First-principles data

Task: estimate the mTASK result for Cu2CdSiS2Se2 [C2] (applied [100]–[010] shear of +2.25%).
Answer: theoretical minimum direct band gap 1.843 eV

Q: What does RS-DDH give for orthorhombic SiS2 [Ibam]?
A: The theoretical minimum direct band gap is 5.235 eV.

Q: What does r²SCAN+D3(BJ)-ATM give for MoGe2 [P6222] ((0001) in-plane biaxial strain of -0.75%) (remark: doubtful: the gap is so narrow that the bands may be crossed or inverted)?
A: The theoretical minimum direct band gap is 0.460 eV.

Task: estimate the DFT-HSE06 result for Pt2Ge2TeSe [P21] (under uniaxial strain of -1% in the [010] direction).
Answer: theoretical minimum direct band gap 1.137 eV, elastic strain energy 1.458 meV/atom and uniaxial stress σ (positive in tension) -2.411 GPa

Task: estimate the DD-r²SCANH result for C6H7FO3 [P1] (under 1 GPa pressure).
Answer: theoretical minimum direct band gap 9.374 eV

Task: estimate the RS-DDH result for C7H8N4S [P21] ((001) in-plane biaxial strain of -1%).
Answer: theoretical minimum direct band gap 5.139 eV

Q: What does r²SCAN+D3(BJ) give for Ag2SnCl6 [R-3] ((0001) in-plane biaxial strain of -2%)?
A: The theoretical minimum direct band gap is 2.287 eV.

Task: estimate the HSE12s result for Bi2OS2 [P4/nmm] (at 2 GPa).
Answer: theoretical minimum direct band gap 1.204 eV
Measurements on Bi2OS2 (tetragonal layered, CeOBiS2 type, P4/nmm) at ambient pressure find a band gap of 0.99 eV (powder, diffuse reflectance).